Computed values

Crystal  Symmetry  Theory  Formation energy per atom [eV/atom]  experiment
beta-potassium hexafluoroaluminate  -  B3LYP  -3.45  K3AlF6 (I41/a): formation enthalpy = -3358.1 kJ/mol
V5Si3  I4/mcm  rVV10  -0.50  formation enthalpy = -472 kJ/mol, or -0.612 eV per atom (give or take 0.021)
rhombohedral chromium tribromide  -  rev-vdW-DF2  -0.79  formation enthalpy = -433 kJ/mol (298 K)
orthorhombic CsYCdSe3  Cmcm  r²SCAN+rVV10  -1.61  -
CsCl-type LaAg  Pm-3m  BLYP  -0.37  -
β-germanium disulfide  -  vdW-DF3-opt2  -0.33  formation enthalpy = -125 kJ/mol (at 298 K, by fluorine bomb calorimetry)
Ruddlesden-Popper strontium orthotitanate  -  MS2  -3.16  formation enthalpy = -2287.4 kJ/mol (298 K)
tetragonal Nd10OSe14  I4_1/acd  DFT-PBEsol  -2.02  -
monoclinic CASN  Cc  vdW-DF2  -1.41  -
monoclinic hafnium oxide  -  PBE0  -3.65  formation enthalpy = -1144.7 kJ/mol, or -3.9547 eV/atom (monoclinic, 298 K)
tetragonal Tl6SI4  P4/mnc  r²SCAN+D3  -0.67  formation enthalpy = -595.1 kJ/mol (298 K, EMF)
tetragonal Hf2Au  I4/mmm  r²SCAN, corrected for spin-orbit coupling  -0.48  -
double perovskite barium nickel tungstate  -  r²SCANh  -2.68  -
LiZnPO4  Cc  DFT-r2SCAN  -2.33  -
orthorhombic Re2P  Pnma  vdW-DF2  -0.04  -
langasite-type STGS  -  HSE06, corrected for spin-orbit coupling  -2.78  -
HfGeO4  I41/a  MS2  -2.69  -
hexagonal Ce3Al  -  revTPSS  -0.13  formation enthalpy = -108 kJ/mol, or -0.2798 eV/atom (powder, 300 K, direct isoperibol calorimetry)
C15 ScIr2  -  PET-OMATPES (a learned potential that was trained on r²SCAN), at its own relaxed structure and not DFT's  -0.81  formation enthalpy = -199 kJ/mol (by direct synthesis calorimetry)
marcasite-type ruthenium diphosphide  Pnnm  BEEF-vdW  -0.57  -
hexagonal Ce3Ga3Ge2O10S3  P-62c  BLYP  -2.16  -
tetragonal Na2Ti2Sb2O  I4/mmm  RPBE  -1.03  -
hexagonal Re2C  P6_3/mmc  HSE06+D3  -0.15  -
CsCl-type rhodium aluminide  -  DFT-PBEsol  -1.09  formation enthalpy = -212.7 kJ/mol (powder, direct synthesis calorimetry)